{"compound": "rock-salt lead(II) telluride", "method": "r²SCAN+rVV10", "lattice thermal conductivity along a at 300 K by the Boltzmann equation in r2SCAN [W/(m K)]": 1.77, "lattice thermal conductivity along b at 300 K by the Boltzmann equation in r2SCAN [W/(m K)]": 1.77, "lattice thermal conductivity along c at 300 K by the Boltzmann equation in r2SCAN [W/(m K)]": 1.77, "free path beyond which half of the heat is carried at 300 K by the Boltzmann equation in r2SCAN [nm]": 4.8, "mean lattice thermal conductivity with one isotope of each element at 300 K by the Boltzmann equation in r2SCAN [W/(m K)]": 1.78, "share of the heat-carrying phonons' scattering that is by four-phonon collisions at 300 K by the Boltzmann equation in r2SCAN [%]": 20.0, "observed": "thermal conductivity 2.3 W/(m K) (300 K, lattice part), thermal conductivity 2.5 W/(m K) (300 K)"}
{"compound": "Ra2HgSn", "space_group": "Pmma", "method": "r2SCAN", "remark": "without scattering by electrons; metallic, and in good metals electrons carry most of the heat; the lattice part leaves out scattering by electrons, so may be too high", "lattice thermal conductivity along a at 300 K by the Boltzmann equation in r2SCAN [W/(m K)]": 0.59, "lattice thermal conductivity along b at 300 K by the Boltzmann equation in r2SCAN [W/(m K)]": 0.48, "lattice thermal conductivity along c at 300 K by the Boltzmann equation in r2SCAN [W/(m K)]": 0.22, "mean lattice thermal conductivity with one isotope of each element at 300 K by the Boltzmann equation in r2SCAN [W/(m K)]": 0.43, "lattice thermal conductivity in its best direction at 300 K by the Boltzmann equation in r2SCAN [W/(m K)]": 0.59}
{"compound": "half-Heusler ZrNiSn", "space_group": "F-43m", "method": "r2SCAN", "lattice thermal conductivity along a at 300 K by the Boltzmann equation in r2SCAN [W/(m K)]": 17.89, "lattice thermal conductivity along b at 300 K by the Boltzmann equation in r2SCAN [W/(m K)]": 17.89, "lattice thermal conductivity along c at 300 K by the Boltzmann equation in r2SCAN [W/(m K)]": 17.89, "free path beyond which half of the heat is carried at 300 K by the Boltzmann equation in r2SCAN [nm]": 47.3, "mean lattice thermal conductivity with one isotope of each element at 300 K by the Boltzmann equation in r2SCAN [W/(m K)]": 19.95, "share of the heat-carrying phonons' scattering that is by four-phonon collisions at 300 K by the Boltzmann equation in r2SCAN [%]": 4.0, "observed": "thermal conductivity 8.8 W/(m K) (half-Heusler, 298 K), thermal conductivity 9 W/(m K) (MgAgAs type, 298 K, approximate value)"}
{"compound": "CdSb2", "space_group": "P2_1/c", "method": "r²SCAN+rVV10", "lattice thermal conductivity along a at 300 K by the Boltzmann equation in r2SCAN [W/(m K)]": 2.43, "lattice thermal conductivity along b at 300 K by the Boltzmann equation in r2SCAN [W/(m K)]": 2.17, "lattice thermal conductivity along c at 300 K by the Boltzmann equation in r2SCAN [W/(m K)]": 3.23, "free path beyond which half of the heat is carried at 300 K by the Boltzmann equation in r2SCAN [nm]": 120.2, "mean lattice thermal conductivity with one isotope of each element at 300 K by the Boltzmann equation in r2SCAN [W/(m K)]": 2.61, "share of the heat-carrying phonons' scattering that is by four-phonon collisions at 300 K by the Boltzmann equation in r2SCAN [%]": 15.0}
{"compound": "Li2ScMgSnSb", "space_group": "R3m", "method": "r2SCAN", "remark": "without scattering by electrons", "lattice thermal conductivity along a at 300 K by the Boltzmann equation in r2SCAN [W/(m K)]": 1.72, "lattice thermal conductivity along b at 300 K by the Boltzmann equation in r2SCAN [W/(m K)]": 1.72, "lattice thermal conductivity along c at 300 K by the Boltzmann equation in r2SCAN [W/(m K)]": 1.84, "mean lattice thermal conductivity with one isotope of each element at 300 K by the Boltzmann equation in r2SCAN [W/(m K)]": 1.77, "lattice thermal conductivity in its best direction at 300 K by the Boltzmann equation in r2SCAN [W/(m K)]": 1.84}
{"compound": "ordered GaSb0.5P0.5", "space_group": "I-42d", "method": "r2SCAN", "lattice thermal conductivity along a at 300 K by the Boltzmann equation in r2SCAN [W/(m K)]": 28.50, "lattice thermal conductivity along b at 300 K by the Boltzmann equation in r2SCAN [W/(m K)]": 28.50, "lattice thermal conductivity along c at 300 K by the Boltzmann equation in r2SCAN [W/(m K)]": 25.46, "free path beyond which half of the heat is carried at 300 K by the Boltzmann equation in r2SCAN [nm]": 295.4, "mean lattice thermal conductivity with one isotope of each element at 300 K by the Boltzmann equation in r2SCAN [W/(m K)]": 28.59, "share of the heat-carrying phonons' scattering that is by four-phonon collisions at 300 K by the Boltzmann equation in r2SCAN [%]": 13.5}
{"compound": "ScSbO4", "space_group": "P2_12_12", "method": "r2SCAN", "lattice thermal conductivity along a at 300 K by the Boltzmann equation in r2SCAN [W/(m K)]": 20.29, "lattice thermal conductivity along b at 300 K by the Boltzmann equation in r2SCAN [W/(m K)]": 16.69, "lattice thermal conductivity along c at 300 K by the Boltzmann equation in r2SCAN [W/(m K)]": 12.81, "free path beyond which half of the heat is carried at 300 K by the Boltzmann equation in r2SCAN [nm]": 70.3, "mean lattice thermal conductivity with one isotope of each element at 300 K by the Boltzmann equation in r2SCAN [W/(m K)]": 16.67, "share of the heat-carrying phonons' scattering that is by four-phonon collisions at 300 K by the Boltzmann equation in r2SCAN [%]": 2.3}
{"compound": "KGaAl2SnP4", "space_group": "R3m", "method": "r²SCAN+rVV10", "lattice thermal conductivity along a at 300 K by the Boltzmann equation in r2SCAN [W/(m K)]": 13.75, "lattice thermal conductivity along b at 300 K by the Boltzmann equation in r2SCAN [W/(m K)]": 13.75, "lattice thermal conductivity along c at 300 K by the Boltzmann equation in r2SCAN [W/(m K)]": 2.18, "free path beyond which half of the heat is carried at 300 K by the Boltzmann equation in r2SCAN [nm]": 37.9, "mean lattice thermal conductivity with one isotope of each element at 300 K by the Boltzmann equation in r2SCAN [W/(m K)]": 10.30, "share of the heat-carrying phonons' scattering that is by four-phonon collisions at 300 K by the Boltzmann equation in r2SCAN [%]": 10.7}
{"compound": "Ag2AuGe2Si3P6", "space_group": "Cm", "method": "r2SCAN", "lattice thermal conductivity along a at 300 K by the Boltzmann equation in r2SCAN [W/(m K)]": 0.71, "lattice thermal conductivity along b at 300 K by the Boltzmann equation in r2SCAN [W/(m K)]": 0.65, "lattice thermal conductivity along c at 300 K by the Boltzmann equation in r2SCAN [W/(m K)]": 0.72, "free path beyond which half of the heat is carried at 300 K by the Boltzmann equation in r2SCAN [nm]": 4.5, "mean lattice thermal conductivity with one isotope of each element at 300 K by the Boltzmann equation in r2SCAN [W/(m K)]": 0.72, "share of the heat-carrying phonons' scattering that is by four-phonon collisions at 300 K by the Boltzmann equation in r2SCAN [%]": 20.0}
{"compound": "ordered W0.75Mo0.25S2", "space_group": "P-6m2", "method": "r²SCAN+rVV10", "lattice thermal conductivity along a at 300 K by the Boltzmann equation in r2SCAN [W/(m K)]": 184.19, "lattice thermal conductivity along b at 300 K by the Boltzmann equation in r2SCAN [W/(m K)]": 184.19, "lattice thermal conductivity along c at 300 K by the Boltzmann equation in r2SCAN [W/(m K)]": 1.75, "free path beyond which half of the heat is carried at 300 K by the Boltzmann equation in r2SCAN [nm]": 370.3, "mean lattice thermal conductivity with one isotope of each element at 300 K by the Boltzmann equation in r2SCAN [W/(m K)]": 164.50, "share of the heat-carrying phonons' scattering that is by four-phonon collisions at 300 K by the Boltzmann equation in r2SCAN [%]": 4.0}
{"compound": "AgZn2BO4", "space_group": "I-42m", "method": "r2SCAN", "lattice thermal conductivity along a at 300 K by the Boltzmann equation in r2SCAN [W/(m K)]": 7.15, "lattice thermal conductivity along b at 300 K by the Boltzmann equation in r2SCAN [W/(m K)]": 7.15, "lattice thermal conductivity along c at 300 K by the Boltzmann equation in r2SCAN [W/(m K)]": 5.26, "free path beyond which half of the heat is carried at 300 K by the Boltzmann equation in r2SCAN [nm]": 38.2, "mean lattice thermal conductivity with one isotope of each element at 300 K by the Boltzmann equation in r2SCAN [W/(m K)]": 6.69, "share of the heat-carrying phonons' scattering that is by four-phonon collisions at 300 K by the Boltzmann equation in r2SCAN [%]": 14.7}
{"compound": "In3GaSb4", "space_group": "P-43m", "method": "r²SCAN+rVV10", "lattice thermal conductivity along a at 300 K by the Boltzmann equation in r2SCAN [W/(m K)]": 11.78, "lattice thermal conductivity along b at 300 K by the Boltzmann equation in r2SCAN [W/(m K)]": 11.78, "lattice thermal conductivity along c at 300 K by the Boltzmann equation in r2SCAN [W/(m K)]": 11.78, "free path beyond which half of the heat is carried at 300 K by the Boltzmann equation in r2SCAN [nm]": 192.2, "mean lattice thermal conductivity with one isotope of each element at 300 K by the Boltzmann equation in r2SCAN [W/(m K)]": 11.84, "share of the heat-carrying phonons' scattering that is by four-phonon collisions at 300 K by the Boltzmann equation in r2SCAN [%]": 19.9}
{"compound": "AgCdGaTe3", "space_group": "Cm", "method": "r²SCAN+rVV10", "lattice thermal conductivity along a at 300 K by the Boltzmann equation in r2SCAN [W/(m K)]": 1.42, "lattice thermal conductivity along b at 300 K by the Boltzmann equation in r2SCAN [W/(m K)]": 1.88, "lattice thermal conductivity along c at 300 K by the Boltzmann equation in r2SCAN [W/(m K)]": 1.47, "free path beyond which half of the heat is carried at 300 K by the Boltzmann equation in r2SCAN [nm]": 41.5, "mean lattice thermal conductivity with one isotope of each element at 300 K by the Boltzmann equation in r2SCAN [W/(m K)]": 1.61, "share of the heat-carrying phonons' scattering that is by four-phonon collisions at 300 K by the Boltzmann equation in r2SCAN [%]": 29.6}
{"compound": "high-temperature germanium(IV) sulfide", "method": "r²SCAN+rVV10", "lattice thermal conductivity along a at 300 K by the Boltzmann equation in r2SCAN [W/(m K)]": 1.57, "lattice thermal conductivity along b at 300 K by the Boltzmann equation in r2SCAN [W/(m K)]": 1.56, "lattice thermal conductivity along c at 300 K by the Boltzmann equation in r2SCAN [W/(m K)]": 0.47, "free path beyond which half of the heat is carried at 300 K by the Boltzmann equation in r2SCAN [nm]": 14.9, "mean lattice thermal conductivity with one isotope of each element at 300 K by the Boltzmann equation in r2SCAN [W/(m K)]": 1.24, "share of the heat-carrying phonons' scattering that is by four-phonon collisions at 300 K by the Boltzmann equation in r2SCAN [%]": 22.0}
{"compound": "ZnGa2GeN4", "space_group": "Pmc2_1", "method": "r2SCAN", "lattice thermal conductivity along a at 300 K by the Boltzmann equation in r2SCAN [W/(m K)]": 72.71, "lattice thermal conductivity along b at 300 K by the Boltzmann equation in r2SCAN [W/(m K)]": 73.01, "lattice thermal conductivity along c at 300 K by the Boltzmann equation in r2SCAN [W/(m K)]": 73.18, "free path beyond which half of the heat is carried at 300 K by the Boltzmann equation in r2SCAN [nm]": 436.4, "mean lattice thermal conductivity with one isotope of each element at 300 K by the Boltzmann equation in r2SCAN [W/(m K)]": 78.88, "share of the heat-carrying phonons' scattering that is by four-phonon collisions at 300 K by the Boltzmann equation in r2SCAN [%]": 3.3}
{"compound": "Zn2GeSiN4", "space_group": "P2_1", "method": "r2SCAN", "lattice thermal conductivity along a at 300 K by the Boltzmann equation in r2SCAN [W/(m K)]": 43.96, "lattice thermal conductivity along b at 300 K by the Boltzmann equation in r2SCAN [W/(m K)]": 53.13, "lattice thermal conductivity along c at 300 K by the Boltzmann equation in r2SCAN [W/(m K)]": 45.94, "free path beyond which half of the heat is carried at 300 K by the Boltzmann equation in r2SCAN [nm]": 538.6, "mean lattice thermal conductivity with one isotope of each element at 300 K by the Boltzmann equation in r2SCAN [W/(m K)]": 50.28, "share of the heat-carrying phonons' scattering that is by four-phonon collisions at 300 K by the Boltzmann equation in r2SCAN [%]": 3.5}